DFT results

[HSE06+D3] BiInSe3 (space group R3m, no. 160): calculated E_g^dir = 1.12 eV, calculated E_g^SOC = 0.50 eV, mass density = 7.28 g/cm^3, E_hull (compound itself excluded from the hull) = -4 meV atom⁻¹; vs experiment: BiInSe3 (alloy, R-3m): band gap 0.85 eV (film, optical)
[HSE06] PbBi4S7 (space group Cm, no. 8): calculated E_g^dir = 1.49 eV, calculated E_g^SOC = 0.76 eV
[HSE06] LaP5 (space group P21/m): calculated E_g^dir = 0.68 eV, calculated E_g^SOC = 0.61 eV
[r2SCAN+rVV10] Rb6HgS4 (space group P6_3mc, no. 186): calculated E_g^dir = 1.89 eV
[HSE06] KMgAsO4 (space group Pc): calculated E_g^dir = 5.66 eV
[HSE06] SrCu2O2 (space group I4_1/amd, no. 141): calculated E_g^dir = 3.19 eV; vs experiment: band gap 3.2 eV (p-type)
[HSE06] MnTaO4 (space group P2/c, no. 13): calculated E_g^dir = 3.20 eV, mass density = 7.64 g/cm^3, E_hull (compound itself excluded from the hull) = 9 meV atom⁻¹
[HSE06] Nd2Mo3O12 (space group Pbcn, no. 60) (remark: 4f levels left out): calculated E_g^dir = 5.51 eV, calculated E_g^SOC = 5.46 eV
[HSE06] MgZn2S3 (space group Cc, no. 9): calculated E_g^dir = 3.72 eV
[HSE06+D3] VSCl (space group C2/m, no. 12): calculated E_g^dir = 1.85 eV, mass density = 3.42 g/cm^3, E_hull (compound itself excluded from the hull) = 71 meV atom⁻¹
[HSE06] MgCd2Te3 (space group Cc, no. 9): calculated E_g^dir = 2.15 eV
[HSE06] LiSnN (space group P6_3mc, no. 186): calculated E_g^dir = 2.37 eV
[HSE06] NaZr2Cl6F2 (space group Immm, no. 71): calculated E_g^dir = 1.65 eV
[HSE06] AgAlS2 (space group P3m1, no. 156): calculated E_g^dir = 2.94 eV; vs experiment: AgAlS2 (I-42d): band gap 3.19 eV (single crystal, 300 K, thermoreflectance)
[HSE06] Ti2SnO6 (space group P4_2/mnm, no. 136): calculated E_g^dir = 3.27 eV
[HSE06] SrSn3Se4 (space group Pm, no. 6): calculated E_g^dir = 0.96 eV
[r²SCAN] lithium niobite (LiNbO2): calculated E_g^dir = 1.84 eV
[HSE06] Ba3Sc(CO3)F7 (space group Cmcm): calculated E_g^dir = 7.20 eV, calculated E_g^SOC = 7.16 eV, mass density = 4.62 g/cm^3, E_hull (compound itself excluded from the hull) = -1 meV atom⁻¹
[r2SCAN+rVV10] V2O5 (space group Pnma, no. 62): calculated E_g^dir = 2.45 eV; vs experiment: V2O5 (Pmmn): smallest direct gap 2.3 eV (powder, diffuse reflectance)
[HSE06] Ag2GaBS4 (space group I-4, no. 82): calculated E_g^dir = 2.95 eV, calculated E_g^SOC = 2.80 eV
[HSE06] CuPt-ordered Ga0.5Al0.5As: calculated E_g^dir = 1.72 eV
[HSE06] K2Zn3O4 (space group C2/c, no. 15): calculated E_g^dir = 3.06 eV, mass density = 4.22 g/cm^3, E_hull (compound itself excluded from the hull) = -18 meV atom⁻¹
[HSE06] Ce5Zr3O16 (space group C222, no. 21): calculated E_g^dir = 3.65 eV
[HSE06] CaInCrS4 (space group Imma, no. 74): calculated E_g^dir = 2.58 eV, calculated E_g^SOC = 2.58 eV
[HSE06] murdochite-type Mg6MnO8: calculated E_g^dir = 4.67 eV
[HSE06] Rb2PtC2 (space group P-3m1, no. 164): calculated E_g^dir = 1.81 eV
[HSE06] Rb2SiF6 (space group Fm-3m): calculated E_g^dir = 9.81 eV
[HSE06] Sb3AsS6 (space group Pmc21): calculated E_g^dir = 1.48 eV, calculated E_g^SOC = 1.43 eV
[HSE06] ordered Ag2Te0.5S2.5 (space group P-1, no. 2): calculated E_g^dir = 1.41 eV
[HSE06] GeAs2Te4 (space group R-3m, no. 166): calculated E_g^dir = 0.68 eV
[HSE06] Ga4GeAs2Se (space group I-42m, no. 121): calculated E_g^dir = 1.35 eV, calculated E_g^SOC = 1.24 eV
[HSE06] CsNdCdTe3 (space group Cmcm) (remark: 4f levels left out): calculated E_g^dir = 2.23 eV, calculated E_g^SOC = 1.91 eV